First-principles data

1. MgCdSe2 (space group R-3m): PBE0@PBE calculated Eg^dir 2.301 eV
2. Al2InN3 (space group No. 164): HSEsol calculated Eg^dir 4.225 eV
3. zinc-blende InP (space group F-43m), -1.5% biaxial strain in the (111) plane: HSE06@PBE calculated Eg^dir 1.399 eV; vs measured: unstrained InP (cubic (-43m), F-43m): band gap 1.35 eV
4. magnesium orthosilicate (space group No. 227), uniaxially strained by +2.4% along [001]: LAK calculated Eg^dir 5.982 eV; vs measured: unstrained Mg2SiO4 (forsterite, Pnma): band gap 8.4 eV (single crystal)
5. hexagonal zinc sulfide: DFT (PBEsol) calculated Eg^dir 2.151 eV; vs measured: band gap 3.91 eV (2H, 2 K, gap at Gamma)
6. half-Heusler LiZnAs (space group F-43m), at 4 GPa: DFT (PBEsol) calculated Eg^dir 0.953 eV; vs measured: LiZnAs (F-43m) at ambient pressure: band gap 1.51 eV
7. lanthanum(III) selenide (space group No. 164): PBE0@PBE calculated Eg^dir 3.296 eV; vs measured: La2Se3 (I-43d): band gap 2.3 eV
8. zincblende aluminum arsenide (space group No. 216), +2.25% uniaxial deformation along [111], cell otherwise fixed: GW (G0W0 from PBE) calculated Eg^dir 2.435 eV; vs measured: unstrained AlAs (F-43m): smallest direct gap 3.13 eV (Gamma-Gamma)
9. cubic double perovskite barium magnesium tungstate: TASK calculated Eg^dir 3.818 eV
10. GaAl2N3 (space group No. 119): HSE06@PBE calculated Eg^dir 4.574 eV; vs measured: GaAl2N3 (alloy, P63mc): band gap 4.87 eV (film, optical transmittance and reflectance)
11. Al2BAs3 (space group No. 156), under +1.2% shear between [1-100] and [0001]: HSE06@PBE calculated Eg^dir 1.136 eV
12. B2 lithium iodide: GW (G0W0 from PBE) calculated Eg^dir 3.431 eV; vs measured: LiI (rock salt, Fm-3m): band gap 6.1 eV (mostly low-temperature values)
13. zinc-blende CdTe (space group F-43m), -1.5% uniaxial strain along [001]: PBE0@PBE calculated Eg^dir 2.124 eV; vs measured: unstrained CdTe (F-43m): band gap 1.44 eV (298 K)
14. antifluorite Na2S (space group Fm-3m): PBE0@PBE calculated Eg^dir 4.204 eV
15. In2GaN3 (space group No. 71): WC calculated Eg^dir 0.199 eV
16. B2AlN3 (space group P3m1): GLLB-SC calculated Eg^dir 6.312 eV